As measured, CdTe (F-43m) has a volume of 34.01 Å³/atom (diffraction). zinc-blende CdTe (F-43m) was studied in PW91, where its mean atomic volume equals 35.7 Å^3/atom. Within GGA-PBE, the (0 1 0) surface of IrPtO₄ (Cmmm) (thickness t = 12.9 Å) is found to have a surface energy σ of 1.15 J m⁻². Within GGA-PBEsol, a slab model of the (0001) surface of MgAl₂ (~7 Å thick ({111} of the parent cubic lattice), outermost Al replaced by Cd) (remark: doubtful) is found to have a work function φ of 4.14 eV. A neutral H interstitial in SnGeO4 (P2/c) (24-atom cell) was studied in r2SCAN+D3(BJ)-ATM, where its computed max. energy gap near E_F equals 2.353 eV and its computed HOMO-LUMO energy gap ΔE_HL equals 0.000 eV. Within RPBE, Pd₃IrCo₆ (Pm) is found to have a magnetic moment per atom of 1.20 μB/atom. BiAsF₁₀ (P4/m) was studied in PBE+D3, where its computed band-gap energy equals 2.46 eV. S incorporated on the As sublattice (site 2 of 2) in In₂Ga₅P₅As₂ (Cm) (1 out of 6) was studied in r2SCAN+D3(BJ)-ATM (remark: doubtful: it includes the strain energy of another functional's geometry), where its substitution energy E_sub equals 0.51 eV. The (001) surface of WMo2 (Fmmm) (20.2 Å film) was studied in GGA-PBEsol, where its work function φ equals 4.62 eV. Within rVV10, a 2D sheet of Sc₂Ge₂Se₅ (P3̄m1) (thickness 1 layer) is found to have a cleavage energy E_cl of 0.35 J m⁻². The (1 0 0) surface of ordered Ta₀.₅Nb₀.₅Te₄ (P422) (thickness t = 13.0 Å) was studied in GGA-PBE (remark: doubtful: it includes the strain energy of another functional's geometry), where its surface energy σ equals 0.04 J m⁻². Within DFT-LDA, the (112̄0) surface of TaPbSe₂ (P6̄m2) (thickness t = 6.8 Å) is found to have a surface energy σ of 1.08 J m⁻². Within GGA-PBEsol, the (0 1 0) surface of LiSbSe₂ (Cm) (thickness t = 11.2 Å) (remark: doubtful: it includes the strain energy of another functional's geometry) is found to have a surface energy σ of 0.22 J m⁻². A slab model of the (111) surface of Ag₂O (~8 Å thick) was studied in HSE06@PBE, where its computed band-gap energy equals 1.52 eV. Within LAK, a neutral Hg vacancy (site 1 of 2) in CdHg₂Se₃ (P3m1) (calculated in a cell of 24 atoms) (remark: doubtful: the moment doesn't fit the electron count, so bands are partly filled on this k-mesh) is found to have a M_tot per cell of 0.910 Bohr magnetons and a maximum local spin moment of 0.092 Bohr magnetons. Within PET-OMat-S (machine-learned potential), the (1 0 0) surface of orthorhombic PtSi (Pnma) (thickness t = 11.1 Å) is found to have a surface energy σ of 1.31 J m⁻². Sn incorporated on the Ge sublattice (site 2 of 3) in ordered WGe₀.₇₅Si₁.₂₅ (Amm2) (1 out of 6) was studied in r2SCAN meta-GGA, where its electronic density of states near the Fermi level (within about 0.4 eV) equals 0.153 states/eV per atom.